{"formula": "chalcopyrite zinc tin diarsenide", "case": "cell and ions relaxed in r2SCAN+rVV10", "xc": "LAK", "calculated band gap [eV]": 0.8, "experimental value": "band gap 0.65 eV"}